Calculated properties

ScAsTe (P4/nmm) | r2SCAN+SOC | ΔEf -1.10 eV/atom
cubic Pb2ScNbO6 (Fm-3m) | DFT (LDA) (remark: doubtful: it includes the strain energy of another functional's geometry) | ΔEf -2.67 eV/atom
Pd2BaSi (Pmmn) | DFT (PBEsol) | ΔEf -0.73 eV/atom
NaAlSe2 (I-42d) | hybrid DFT (HSE06) | ΔEf -1.19 eV/atom
PtV8 (I4/mmm) | r2SCAN+rVV10 | ΔEf -0.23 eV/atom
Zn2WHf5 (I4/mmm) | MS-B86bl | ΔEf -0.04 eV/atom
Zr4P3O (Cmmm) | DFT (LDA) (remark: doubtful: it includes the strain energy of another functional's geometry) | ΔEf -1.70 eV/atom
Rb2LaBiS4 (P2/m) | DFT (PBEsol) | ΔEf -1.37 eV/atom
LuAgRb2F6 (Fm-3m) | DFT (r2SCAN) | ΔEf -3.18 eV/atom
CoAsO4 (Pnc2) | rev-vdW-DF2 | ΔEf -1.25 eV/atom
ZnPt5 (P4/mmm) | PET-OMAD-S (machine-learned potential) | ΔEf -0.18 eV/atom
Nb2FeS6 (Cc) | rVV10 | ΔEf -0.94 eV/atom
In2Ga6N (Fm-3m) | PET-OMat-S (machine-learned potential) | ΔEf 0.21 eV/atom
Cu7Al (P2/m) | SevenNet-0 (machine-learned potential) | ΔEf -0.07 eV/atom
KGeP (P6_3mc) | DFT (r2SCAN) | ΔEf -0.38 eV/atom
AlPd2Hf (P6_3/mmc) | PET-OMAD-S (machine-learned potential) | ΔEf -0.85 eV/atom
SnPb3Zn2S6 (P3m1) | PET-OMAD-S (machine-learned potential) | ΔEf -0.49 eV/atom
MgNi5Sn (P4/mmm) | rVV10 | ΔEf -0.03 eV/atom
CuBiBaSe3 (Cmcm) | DFT (r2SCAN) | ΔEf -1.04 eV/atom
NbS2 (niobium disulfide) (C2/m) | SevenNet-l3i5 (machine-learned potential) (remark: doubtful: it includes the strain energy of another functional's geometry) | ΔEf -0.97 eV/atom [experimental value: NbS2 (phase not stated): formation enthalpy -356 kJ/mol (298.15 K)]
Rh2YMgSi2 (P-3m1) | DFT (LDA) | ΔEf -0.91 eV/atom
PdPt4 (C2/m) | DFT (PBEsol) | ΔEf -0.02 eV/atom
VPSe (Immm) | MS0 (remark: doubtful: it includes the strain energy of another functional's geometry) | ΔEf -0.54 eV/atom
Co2TiGe (P4_2/mmc) | r2SCAN+rVV10 (remark: doubtful: it includes the strain energy of another functional's geometry) | ΔEf -0.32 eV/atom [experimental value: Co2TiGe (Fm-3m): formation enthalpy -237 kJ/mol (give or take 0.039, at 298 K, by direct synthesis calorimetry)]